r²SCAN run on NaAgF2 (#166) finished: cell volume per atom = 15 Å^3/atom
r²SCAN run on NbNiCuAl (F-43m) finished: cell volume per atom = 14 Å^3/atom
HISS run on CdHg5S4Te2 (#156), [11-20] axis strained uniaxially by +2% finished: cell volume per atom = 28 Å^3/atom
PBEsol+D3(BJ) run on F (Cmce), at 3 GPa finished: cell volume per atom = 11 Å^3/atom
r²SCAN run on Sr2Bi2O2S3 (#12) finished: cell volume per atom = 23 Å^3/atom
MACE-MPA-0 (machine-learned potential) run on Cu2HgSnTeSe3 (#8) finished: cell volume per atom = 27 Å^3/atom
OFR2 run on PbSnSSe (#160) finished: cell volume per atom = 26 Å^3/atom
PET-OMat-S (machine-learned potential) run on Cu3AsTe4 (#121) finished: cell volume per atom = 27 Å^3/atom
r²SCAN run on Sn5SSe4 (#12) finished: cell volume per atom = 27 Å^3/atom
GGA-PBEsol run on ZnMnF6 (#148) finished: cell volume per atom = 12 Å^3/atom
r²SCAN run on TaTe4 (P4/mcc), -0.8% uniaxial strain along [001] finished: cell volume per atom = 30 Å^3/atom [experiment: unstrained TaTe4 (P4cc): volume 28.89 Å³/atom (diffraction)]
GGA-PBEsol run on TlLaSTe (#160) finished: cell volume per atom = 32 Å^3/atom
PET-OMAD-S (machine-learned potential) run on FeB-type lanthanum monosilicide finished: cell volume per atom = 25 Å^3/atom [experiment: volume 25.16 Å³/atom (diffraction)]
MACE-MPA-0 (machine-learned potential) run on CdGa2SiAs4 (#121) finished: cell volume per atom = 24 Å^3/atom
PET-MAD-S 1.6 (machine-learned potential) run on Sc2InAlN4 (#166), [0001] axis strained uniaxially by +1% finished: cell volume per atom = 11 Å^3/atom
GGA-PBEsol run on Sc2ZnIn (P4/mmm) finished: cell volume per atom = 20 Å^3/atom
GGA-PBEsol run on Hg2Zn3Se4Te (R3m), -1% biaxial strain in the (0001) plane finished: cell volume per atom = 26 Å^3/atom
HSE06+D3(BJ) run on bismuth oxyiodide (#12) finished: cell volume per atom = 25 Å^3/atom [experiment: BiOI (P4/nmm): volume 24.16 Å³/atom (diffraction)]
HSEsol run on CoNi3Pt2 (#156) finished: cell volume per atom = 13 Å^3/atom
GGA-PBEsol run on MgCdSe2 (R3m), -3.6% uniaxial strain along [0001] finished: cell volume per atom = 27 Å^3/atom
LDA run on ScZrRhCu (#216) finished: cell volume per atom = 16 Å^3/atom
optPBE-vdW run on Be3HgS2Se2 (#42) finished: cell volume per atom = 19 Å^3/atom
rVV10 run on Ge2SSe2Te (#156) finished: cell volume per atom = 25 Å^3/atom
HSE06 run on Sn5S2Se3 (#139) finished: cell volume per atom = 26 Å^3/atom
r²SCAN run on Ca2RhNiGe2 (#115) finished: cell volume per atom = 20 Å^3/atom
GGA-PBEsol run on cadmium metaphosphate (#162) finished: cell volume per atom = 10 Å^3/atom [experiment: CdP2O6 (C2/c): volume 13.41 Å³/atom (296 K, diffraction)]
GGA-PBEsol run on Ir2GeSb (Pmc21) finished: cell volume per atom = 17 Å^3/atom
PBEsol+D3(BJ) run on SrMg2S3 (#164) finished: cell volume per atom = 20 Å^3/atom
r²SCAN run on Hf3Ti2In (#65) finished: cell volume per atom = 20 Å^3/atom
PET-OMAD-S (machine-learned potential) run on chalcopyrite MgSnAs2 (#122) finished: cell volume per atom = 28 Å^3/atom
PET-OMAD-S (machine-learned potential) run on MgSe (P42/mnm) finished: cell volume per atom = 27 Å^3/atom
r²SCAN run on MgHF (#24) finished: cell volume per atom = 25 Å^3/atom